Simulation summary

PBE run on AuAlTe2 [R-3m], cell parameters taken from AgAlTe2 finished: calculated band gap = 0.00 eV
r2SCAN+rVV10 run on Nb2O5 [Pmmn] finished: formation energy = -2.90 eV/atom [experiment: Nb2O5 (phase not stated): formation enthalpy = -1900 kJ/mol, or -2.813 eV/atom (298 K)]
PBE run on Ta4WN4Cl4 [P3m1] (remark: doubtful: it includes the strain energy of another functional's geometry) finished: formation energy = -0.38 eV/atom
PBE run on CoPdNi2 [Pmm2], +2.4% (010) biaxial strain finished: magnetic moment = 0.88 μB/atom
PBEsol run on rock-salt VN [Fm-3m] finished: density of states within about 0.2 eV of the Fermi level = 0.859 states/eV per atom, mean Fermi velocity = 4.358 10⁵ m/s, shear modulus (Hill average) = 171.4 GPa, Young's modulus (Hill average) = 440.9 GPa, elastic constant C11 = 688.1 GPa, elastic constant C12 = 170.4 GPa [experiment: shear modulus = 142 GPa (NaCl type), Young's modulus = 380 GPa (cubic, 298 K); VN (Fm-3m): C11 = 533 GPa (film, line-focus acoustic microscopy), C12 = 135 GPa (film, line-focus acoustic microscopy)]
optB88-vdW run on HfTa3O8 [Pmmm] (remark: doubtful: it includes the strain energy of another functional's geometry) finished: formation energy = -3.18 eV/atom
PET-OMat-S (machine-learned potential) run on PdTaNbSe6, two-dimensional (2D) nanosheet, strained +1.2% along both in-plane axes finished: energy relative to the unstrained cell = 2.728 meV/atom, mean in-plane stress, positive in tension = 0.975 N/m
r²SCAN run on Si2CGe [P3m1], [0001] axis strained uniaxially by -1.2% finished: volume = 15.1 Å³/atom
SCAN run on Cu2GePAs [P4mm] finished: calculated band gap = 0.00 eV
r²SCAN run on HgZnSe2 [P3m1], +2% (0001) biaxial strain, out-of-plane dimension fixed finished: energy relative to the unstrained cell = 7.373 meV/atom, mean in-plane stress, positive in tension = 2.244 GPa
PBEsol run on NbVMoO8 [Cm], +2% uniaxial strain along [001] finished: electron effective mass = 1.13 m_e
LDA run on Ga4SbAs3 [P-43m] finished: volume = 23.8 Å³/atom
PBE run on BaCoSO [Cmcm], -1% (100) biaxial strain finished: lattice constant a = 4.001 Å, lattice constant b = 12.57 Å, lattice constant c = 6.073 Å, density = 5.315 g/cm³, mean distance to the nearest neighbour = 2.260 Å, shortest distance from Ba to its first shell of neighbours = 2.906 Å [experiment: BaCoSO (Cmcm): a = 3.988, b = 12.755, c = 6.107 Å (X-ray powder diffraction, on the paper's own axes)]
PBE run on AlBN2 [Cm], -1% (001) biaxial strain (remark: without LO-TO splitting) finished: highest zone-center phonon = 1130 cm-1
rSCAN run on Ni2Cu3Al [Pm], +2.4% (001) biaxial strain finished: magnetic moment = 0.15 μB/atom
r²SCAN run on AlB6N7 [Fmm2] (remark: doubtful: it includes the strain energy of another functional's geometry) finished: formation energy = -1.22 eV/atom
PBE run on RbCu3HfSe4 [P-43m] finished: calculated band gap = 0.97 eV
SevenNet-l3i5 (machine-learned potential) run on Hf2ZrGeO8 [Amm2] finished: formation energy = -2.88 eV/atom
PBEsol run on half-Heusler lanthanum platinum bismuthide finished: volume = 26.9 Å³/atom
SevenNet-l3i5 (machine-learned potential) run on SiGe [P63/mmc] finished: shear modulus (Hill average) = 16.85 GPa, Young's modulus (Hill average) = 47.05 GPa, elastic constant C11 = 80.75 GPa, elastic constant C12 = 64.90 GPa, elastic constant C13 = 74.62 GPa, elastic constant C33 = 118.4 GPa
PBE run on Ag2PbAsI [P3m1] finished: volume = 28.9 Å³/atom
PBE run on ScGeSbSe4 [Cmme] (remark: doubtful: the gap is so narrow that the bands may be crossed or inverted) finished: calculated smallest direct gap = 0.019 eV
rigid-ion Morse (force field) run on Mg2ZnO3 [C2/m], -2% (010) biaxial strain finished: volume = 9.1 Å³/atom
PBEsol run on Hf2SnSiO8 [P-1], -0.5% (010) biaxial strain finished: longest distance from O to its first shell of neighbours = 2.124 Å, strain normal to the (010) plane = 0.401 %